Calculated properties

Ni₅Pt₃ (space group No. 123) by phonons alone in PBEsol, with the spins held in order, at 300 K -> electron MFP for e-ph scattering ℓe-ph(300 K) 29.2 nm, phonon-limited electrical resistivity at room temperature 4.29 μΩ cm
In2O(PO4) (space group P-1), temperature: 300, mass of: In, mass: 40.0 by Boltzmann equation in r2SCAN, with In's mass set to 40 -> κl,avg (300 K, BTE, r2SCAN, mass of one element modified) 5.39 W m⁻¹ K⁻¹, largest principal value of the r2SCAN BTE lattice thermal conductivity tensor at room temperature with the mass of one element artificially altered 7.17 W m⁻¹ K⁻¹, smallest principal component of the lattice thermal conductivity tensor at room temperature from the Boltzmann transport equation with r²SCAN and a modified mass for one element 4.14 W m⁻¹ K⁻¹, κL,max/κL,min at room temperature (r²SCAN, BTE, mass of one element modified) 1.73, orientationally averaged lattice thermal conductivity κl at room temperature with monoisotopic elements and mass substitution on one species (Peierls–Boltzmann equation, r2SCAN) 5.39 W m⁻¹ K⁻¹, mean phonon Γ/ω at room temperature (r2SCAN BTE, atomic mass of one species altered) 1.92 %
Pt₂AuZn (space group No. 123) by r2SCAN meta-GGA -> density 17.74 g/cm³, formation energy with respect to competing phases 35 meV per atom, atomization energy per atom 4.34 eV/atom, density of states at the Fermi energy 0.35 per eV per atom
K4Si23 (space group Pm-3n) by r2SCAN, quasi-harmonic to first order -> r²SCAN orientation-averaged coefficient of linear thermal expansion at room temperature 9.1 ppm/°C, r2SCAN average linear TEC in the range 300–1000 K 10.5 ppm/°C, r2SCAN-calculated mean Grüneisen constant at room temperature 1.21, thermal pressure coefficient αK_T at room temperature calculated with r²SCAN 2.13 MPa/K
InGa₂Te₃ (space group No. 12) by HSE06 hybrid DFT -> calculated band gap 1.62 eV
Ag₂MgGeO₄ (space group No. 82) by HSE06 hybrid DFT -> net magnetization 0.00 μB per atom
Hf₃Si (space group No. 86) by r2SCAN meta-GGA -> width of the spectral range with hyperbolic behavior 0.00 eV, metric chroma (C*) 5, L* value 77, redness (a*) 0.00, b* color value (+ yellow, − blue) 5, minimum plasma frequency over polarization directions 1.30 eV
SrNiIn₄ (space group No. 63) by DFT (PBEsol) -> calculated band gap 0.00 eV
Co₃AuSb₁₂ (space group No. 148) by r2SCAN+rVV10 (remark: the magnetic order is undecided) -> maximum magnetic moment on an individual atom 0.39 μ_B, magnetic polarization J 0.03 T, Fermi-level spin polarization magnitude 9 %, ferromagnetic stabilization energy relative to the lowest competing magnetic order 3 meV per magnetic atom
cotunnite-type BaH₂ by AMSET without the carriers' screening of phonons (r2SCAN's bands fitted to HSE06's, with spin-orbit coupling) -> μh (AMSET, 900 K) 3 cm2/V·s, AMSET-calculated p-type power factor maximized over carrier concentration at 900 K 3.5 μW/(cm K²), Seebeck coefficient calculated with AMSET at 900 K and a hole concentration of 10¹⁹ cm⁻³ 478 μV/K, ZT_max (p-type, T = 900 K, κph assumed) 0.28, hole drift mobility along the second-best axis at T = 900 K from AMSET 3 cm2/V·s, hole POP scattering rate at 900 K (undoped crystal) 380.2 per ps
cubic Laves phase CaRh₂ by DFT (PBEsol) -> volume 17.2 Å³/atom
PbO (space group No. 63) by r2SCAN+rVV10 -> volume 19.1 Å³/atom [observed: PbO (P4/nmm): volume = 19.88 Å³/atom (300 K, diffraction)]
CuGeAsS (space group No. 29) by r2SCAN+rVV10 -> volume 19.8 Å³/atom
GaAlSb₂ (space group No. 160) by HSE06+D3 -> volume 27.9 Å³/atom
Sc₂OSe₂ (space group No. 62) by HSE06 hybrid DFT -> calculated band gap 2.11 eV
Pr₄AsSe₃ (space group No. 139) by r2SCAN+rVV10 -> density 6.67 g/cm³, formation energy with respect to competing phases 3 meV per atom, density of states at the Fermi energy 0.42 per eV per atom